Calculated properties

Within SevenNet-0 (machine-learned potential), BaLa2O2 (space group I4/mmm) is found to have a volume of 31.8 A^3/atom. Within PET-OMat-S (machine-learned potential), WFe3 (space group No. 63) is found to have a volume of 12.5 A^3/atom. AgHgAlGaO4 (space group No. 156) (1 + 1 superlattice) was studied in SevenNet-l3i5 (machine-learned potential), where its volume equals 12.5 A^3/atom. Mn2CoIn (space group No. 216) was studied in PBEsol (remark: not the ground state), where its volume equals 13.9 A^3/atom. Within PET-OMat-S (machine-learned potential), Heusler Co2MnGa (space group Fm-3m) is found to have a volume of 11.5 A^3/atom. Within PET-OMat-S (machine-learned potential), Fe3Ni (space group C2/m) is found to have a volume of 11.5 A^3/atom. HfV2As (space group No. 63) was studied in r²SCAN, where its volume equals 15.8 A^3/atom. Within r²SCAN+rVV10, Zr2CoNiGe2 (space group No. 26) (1 + 1 superlattice) is found to have a volume of 15.3 A^3/atom. HfTiTe3 (space group P21/m) was studied in PBEsol, where its volume equals 25.1 A^3/atom. Fe2Pt3Co (space group No. 123) was studied in r²SCAN, where its volume equals 13.7 A^3/atom. ordered GeIn0.5Ga0.5BiSe (space group No. 156) (2 + 2 superlattice) was studied in MACE-MPA-0+D3(BJ) (machine-learned potential), where its volume equals 28.9 A^3/atom. cubic inverse perovskite Ca3SiO was studied in r²SCAN+D3(BJ)-ATM, where its volume equals 20.4 A^3/atom. Measurements on Ca3SiO (Pnma) find a volume of 20.98 Å³/atom (diffraction). Within PBEsol, AuAlZn (space group P4/nmm) (3 + 3 superlattice) is found to have a volume of 17.9 A^3/atom. CoCu3 (space group No. 139) was studied in EAM (force field), where its volume equals 11.6 A^3/atom. Ti4MnCr (space group Cmme) (2 + 2 superlattice) was studied in r²SCAN, where its volume equals 15.1 A^3/atom. Within r²SCAN, HfLi2Au2Hg (space group No. 8) is found to have a volume of 17.9 A^3/atom. Within SevenNet-0 (machine-learned potential), ZrNiGe (space group No. 62) is found to have a volume of 15.9 A^3/atom. CdZn5Se6 (space group No. 146) was studied in PBEsol, where its volume equals 23.2 A^3/atom. Within HSE06, Au5Sn (space group R32) is found to have a volume of 18.4 A^3/atom. In the lab, Au5Sn (R32) shows a volume of 17.88 Å³/atom (diffraction). Within PET-OMat-S (machine-learned potential), Zn2SeS (space group P-4m2) (3 + 3 superlattice) is found to have a volume of 21.9 A^3/atom. Within PET-OMat-S (machine-learned potential), CsKTlGaPb2 (space group No. 25) (1 + 1 superlattice) is found to have a volume of 39.0 A^3/atom. Within PBEsol, Fe3CoPdPt (space group P2/m) (1 + 1 superlattice) is found to have a volume of 12.5 A^3/atom. TaW3 (space group Fm-3m) was studied in EAM (force field), where its volume equals 16.3 A^3/atom. Within MACE-MPA-0 (machine-learned potential), CuScS2 (space group I-42d) is found to have a volume of 21.5 A^3/atom. As measured, CuScS2 (P3m1) has a volume of 18.40 Å³/atom (diffraction).